DFT results

At the r²SCAN level, ordered Hf0.25Zr0.25Ti0.5O2 (space group #35) (uniaxial [100] strain of -0.5%) shows an a-axis lattice constant of 6.640 Å, a unit cell dimension b of 6.684 Å, a cell length c of 6.214 Å, a density of 5.941 g/cm³, a mean NN distance of 1.975 Å and a shortest Zr–neighbor distance in the first coordination shell of 2.078 Å.

At the r²SCAN level, RuCo2NiSi8 (space group #8) (+4.5% [001]/[010] shear strain) (remark: doubtful) shows a strain energy of 5.498 meV/atom.

At the MACE-MPA-0 (machine-learned potential) level, ordered Al0.5Ga0.5P0.5Sb0.5 (space group #6) shows a ΘD (elastic) of 318.3 K.

According to PBEsol, K2NaCl3 (space group P-3m1) (P3m1 order with 17% unlike pairs) (remark: doubtful: it includes the strain energy of another functional's geometry) has an E_f of -1.94 eV per atom.

According to PBE, CoTi (space group #221) has an elastic modulus C44 of 68.07 GPa, a maximum local spin moment of 0.980 μ_B, a Poisson's ratio νH in the Hill approximation of 0.318, a longitudinal acoustic velocity (polycrystalline average) of 6.204 km s⁻¹, a transverse wave speed cT in a polycrystalline solid of 3.206 km s⁻¹ and a ΘD (elastic) of 450.9 K. Experimentally, it has a C44 of 68 GPa (rectangular parallelepiped resonance) and a Debye temperature of 400 K (from elastic constants, quoted from Siethoff).

According to PET-MAD-S 1.6 (machine-learned potential), ordered In0.5Ga0.25Al0.25Sb (space group #156) (biaxially strained by +1.2% in the (0001) plane) has a lowest optical phonon frequency at Γ (imaginary shown as negative) of 28.99 cm⁻¹.

At the PET-OMat-S (machine-learned potential) level, YSc2In2N5 (space group #160) (R3m-ordered, unlike-pair fraction 12%) shows an E_f of -1.01 eV per atom.

According to HSE06@PBE, Al7Ga2P3As6 (space group #8) (uniaxial [100] strain of -4.5%) has a computed E_gap of 1.51 eV.

At the PBE level, half-Heusler TiPtGe shows a bulk modulus K of 152 GPa.

According to PBEsol, LuNbO4 (space group #141) has a volume of 13.7 Å³/atom.

At the PBE level, galena (PbS) (space group Fm-3m) shows a bulk modulus K of 53 GPa. Experimentally, it has a bulk modulus of 52.9 GPa.

At the SevenNet-l3i5 (machine-learned potential) level, Na2NiO2 (space group #71) shows a volume of 12.8 Å³/atom. As measured, Na2NiO2 (Cmc21) has a volume of 11.84 Å³/atom (diffraction).

At the PBEsol level, CuNi3Zn4 (space group #139) (biaxially strained by -0.8% in the (001) plane) shows a density of states within about 0.2 eV of the Fermi energy of 0.340 states/eV per atom, a strain energy of 0.586 meV/atom and a mean in-plane stress σ∥ (positive = tensile) of -1.066 GPa.

At the PBEsol level, ordered PbS0.2Se0.8 (space group #139) shows an E_f of -0.54 eV per atom.

According to PBE, ordered Cs3OBr0.5I0.5 (space group #123) (remark: without LO-TO splitting) has a highest optical phonon frequency at Γ of 233 cm⁻¹.

According to PBE, C5SiN8 (space group #82) has a hole effective mass mh* harmonically averaged over directions of 1.750 mₑ.